Computed values

r2SCAN meta-GGA predicts that BaSrLuBiO6 [#216] has a ρ of 7.69 g/cm3, a ΔE vs. competing phases of 43 meV/atom and an atomisation energy per atom of 5.38 eV atom⁻¹.
r2SCAN+U predicts that La2MgMnO6 [P21/c] has a ρ of 6.43 g/cm3 and a ΔE vs. competing phases of -77 meV/atom.
strained cells' levels (r2SCAN, without spin-orbit coupling) gives AlS [R3m] a DP constant for holes of 3.8 eV.
r2SCAN meta-GGA predicts that V8O15 [P-1] has a ΔHf of -2.66 eV atom⁻¹. In experiments on it, the formation enthalpy is -5490 kJ/mol (powder, 298.15 K, combustion calorimetry).
spin-polarised G0W0@r2SCAN+U predicts that spinel CoFe2O4 [Fd-3m] (start: r²SCAN+U) has an energy of the lowest unoccupied d state above the CBM (G0W0 from r2SCAN+U) of 0.00 eV.
r2SCAN meta-GGA gives CdI2-type iridium ditelluride a majority-minus-minority spin polarisation of the current of 0.00 %, a minimum plasma frequency over all directions of 4.18 eV, a largest principal value of the plasma frequency tensor of 5.62 eV, a resistivity × mean free path (ρλ) of 13.0 10⁻¹⁶ Ω m², a (ρλ)_min (best transport axis) of 11.1 10⁻¹⁶ Ω m² and a highest ρλ among the transport axes of 19.4 10⁻¹⁶ Ω m².
full matrix elements in PBEsol, on HSE06's bands gives Cs2BaBr4 [I-42d] an electron mobility μe (full matrix elements) of 28 cm²/(V s) and a μh from full matrix elements of 1 cm²/(V s).
HSE06 hybrid DFT predicts that alpha-quartz GeO2 [P3121] has a theoretical smallest direct gap of 5.58 eV, a ρ of 4.11 g/cm3 and a ΔE vs. competing phases of 11 meV/atom. Measurements on it find a band gap of 6.6 eV (hexagonal, quartz type) and a density of 4.25 g/cm³ (hexagonal, 298 K).
r2SCAN meta-GGA gives CaLaGe3 [#63] a modulus of rigidity (G) of 27 GPa and a Young modulus of 70 GPa.
perturbation theory (r2SCAN) predicts that Ga3O3(AsO4) [#160] has an ε∞ used in AMSET of 3.5.
r2SCAN meta-GGA gives palmierite-type strontium phosphate a static dielectric constant ε0 of 16.0.
Boltzmann equation in PET-MAD, on a structure that the potential relaxed and DFT didn't gives two-layer pseudowollastonite (calcium metasilicate) (temperature: 300) an off-diagonal share of the lattice thermal conductivity at 300 K in an MLIP-based BTE calculation of 46.79 %, a 4-phonon scattering normalised by total scattering for heat-transporting modes at 300 K (phonon Boltzmann equation, MLFF) of 12.4 %, a phonon MFP at 50% of cumulative κL at 300 K from the Boltzmann transport equation with an MLIP of 6.6 nm, a lattice contribution to the a-axis thermal conductivity at 300 K (MLFF + BTE) of 1.50 W/m·K, a lattice thermal conductivity along the b axis at 300 K from the Boltzmann transport equation with a machine-learning potential of 1.40 W/m·K and a c-axis lattice thermal conductivity at 300 K from the Boltzmann transport equation with a machine-learned potential of 1.66 W/m·K. Experiment gives CaSiO3 (wollastonite, P-1) a thermal conductivity of 4.03 W/(m K) (polycrystal, 298 K, mineral aggregate, average over orientations).
r2SCAN meta-GGA gives AgCuZnGeTe4 [#82] a λ (r2SCAN, 0.1 holes/atom) of 0.33, a logarithmic average phonon frequency ω_log at 0.1 holes per atom in r2SCAN of 7.8 meV, a superconducting critical temperature Tc at a hole doping of 0.1 per atom (anisotropic theory, r2SCAN) of 0.1 K and a r2SCAN Tc for p-type doping of 0.1 holes per atom of 0.0 K.
strained cells' levels (r2SCAN, without spin-orbit coupling) gives BIBO (bismuth triborate) an electron deformation potential of 2.9 eV.
r2SCAN meta-GGA predicts that LiTi4O8 [#216] has a modulus of rigidity (G) of 76 GPa and a Young modulus of 192 GPa.
HSE06, of the electrons alone, at long wavelengths gives alpha-LiAlO2 [R-3m] an optical birefringence of 0.049 and an index of refraction (n) of 1.702. In experiments on LiAlO2 (phase not stated), the refractive index is 1.624 (at 589 nm, in the basal plane).
r2SCAN+rVV10 gives chalcopyrite cadmium germanium arsenide [#122] a max. principal κL (300 K, BTE, r2SCAN) of 7.07 W/m·K.
r2SCAN+rVV10 predicts that Ta5W3 [#123] has a compression modulus of 244 GPa.
r2SCAN meta-GGA predicts that YRh3As2 [#59] has a net magnetization of 0.00 μB/atom.
r2SCANh predicts that Pr2Ti2O5S2 [#139] has a ρ of 4.98 g/cm3 and a ΔE vs. competing phases of -13 meV/atom.
HSE06 with spin-orbit coupling where it matters, at 300 K predicts that Mg2CdSe3 [#9] (carriers: holes) has a hole density-of-states effective mass (HSE06) of 1.49 m₀.
r2SCAN+rVV10 gives K2PdBi2 [#63] a net magnetization of 0.00 μB/atom.
HSE06 hybrid DFT predicts that Na2Ti3O7-type lithium trititanate has a theoretical smallest direct gap of 4.86 eV.
r2SCAN meta-GGA gives a PaVO5(110) slab [#15] a surface energy per unit area of 0.59 J m⁻².
r2SCAN meta-GGA gives a Li2SrZn2Si2(10-11) slab [#166] a surface energy per unit area of 0.48 J m⁻².
HSE06 hybrid DFT gives CuZn2GaTe4 [I-42m] a min[E_CB2(k) − E_CB1(k)] for k near the CBM (HSE06, up to 5 eV) of 0.60 eV.
r2SCAN meta-GGA predicts that PdGa [P213] has a ΔHf of -0.66 eV atom⁻¹. As measured, it has a formation enthalpy of -143 kJ/mol, or -0.742 eV per atom (give or take 0.024, by high-temperature direct synthesis calorimetry).
r2SCAN meta-GGA predicts that W2Mo3Si3 [#72] has a ΔHf of -0.30 eV atom⁻¹.
full matrix elements in PBEsol, on HSE06's bands predicts that defect chalcopyrite CdAl2Te4 [#82] has a μh from full matrix elements of 86 cm²/(V s).
r2SCAN+DMFT at 600 K with a fixed double counting predicts that Fe5Al6 [#139] (double counting: fixed, bands: r2scan, kelvin: 600) has a relative change in resistivity for a tenfold reduction in the assumed scattering rate of 56 %.
r2SCAN meta-GGA gives MoP [Pnma] a net magnetization of 0.00 μB/atom.
Meep, on r2SCAN predicts that YV3Co3Sn6 [P6mm] (gap: HSE06, wavelength: 365, period: 100, width: 30, height: 150) has an ER of the wire-grid polarizer (WGP) at 365 nm of 39.4 dB and a WGP transmission T (λ = 365 nm) of 63 %.